First-principles data

Task: estimate the MACE-MPA-0 (machine-learned potential) result for Ta2WSiC4 in No. 156 (+1.6% biaxial strain parallel to (0001)) (remark: without LO-TO splitting).
Answer: top optical phonon 579 cm-1

Task: estimate the DFT (PBEsol) result for Sc2InYN4 in C2/m (remark: without LO-TO splitting).
Answer: top optical phonon 594 cm-1

In experiments on CuInSe2 (I-42d), the highest zone-centre phonon is 212 cm⁻¹ (unpolarised far-infrared reflectivity).
Task: estimate the PET-OMAD-S (machine-learned potential) result for CuAu-type copper indium diselenide (remark: without LO-TO splitting).
Answer: top optical phonon 204 cm-1

Task: estimate the r2SCAN meta-GGA result for Ga2BP3 in No. 44 (remark: without LO-TO splitting).
Answer: top optical phonon 691 cm-1

Q: What does SevenNet-0 (machine-learned potential) give for Zr2GaSb3 in No. 115 (remark: without LO-TO splitting)?
A: The top optical phonon is 170 cm-1.

Q: What does rigid-ion Morse (force field) give for Sc2SnO5 in Cmc21 (remark: without LO-TO splitting)?
A: The top optical phonon is 842 cm-1.

Task: estimate the DFT (PBEsol) result for BaRh2Sn in No. 166 (remark: without LO-TO splitting).
Answer: top optical phonon 218 cm-1

Q: What does PET-OMat-S (machine-learned potential) give for TiNiAl2 in No. 63 (remark: without LO-TO splitting)?
A: The top optical phonon is 398 cm-1.